Calculated properties

TiW6 [R-3m]
functional: vdW-DF2
volume: 17.0 Å³ per atom

B4Se4Cl3F [Amm2, #38]
functional: r2SCAN+D4
volume: 23.9 Å³ per atom

ordered Na0.5Li0.5BeP [P-3m1, #164]
functional: DFT (PBEsol)
volume: 15.1 Å³ per atom

Ba2Y2O5 [C2/m]
functional: MACE-MPA-0 (machine-learned potential)
volume: 18.0 Å³ per atom

Ga5PAs4 [I-4]
functional: DFT-LDA
volume: 21.7 Å³ per atom

trigonal BaSi2, at 0.5 GPa
functional: TM
volume: 24.2 Å³ per atom
measured: BaSi2 (P-3m1) at ambient pressure: volume = 25.20 Å³/atom (diffraction)

V3NbPt4 [I4/mmm, #139]
functional: optPBE-vdW
volume: 15.0 Å³ per atom

VAlO4 [C2/m, #12]
functional: r2SCAN meta-GGA
volume: 10.6 Å³ per atom

Cd3Be2STe4 [Imm2, #44], at 2 GPa
functional: MACE-MPA-0+D3(BJ) (machine-learned potential)
volume: 25.9 Å³ per atom

GaInAuCa [C2/m, #12], at 1.5 GPa
functional: r2SCAN meta-GGA
volume: 21.1 Å³ per atom

Y3Mg2CaTe3Se3 [Cm, #8]
functional: r2SCAN meta-GGA
volume: 26.0 Å³ per atom

SnZr2S5Te [P1, #1]
functional: PET-MAD-S 1.6+D3(BJ) (machine-learned potential)
volume: 24.5 Å³ per atom

ordered PtTeSe0.5S0.5 [Pm, #6]
functional: DFT (PBEsol)
remark: doubtful: it relaxed to a cell whose proportions differ from the given one's by over 8%
volume: 21.1 Å³ per atom

Al2BaB2O7 [R32, #155]
functional: r2SCAN meta-GGA
volume: 13.7 Å³ per atom

AlV2C [R3m, #160]
functional: PET-OMat-S (machine-learned potential)
volume: 12.0 Å³ per atom

Sb4AlNAs4 [I-4, #82]
functional: r2SCAN meta-GGA
volume: 24.9 Å³ per atom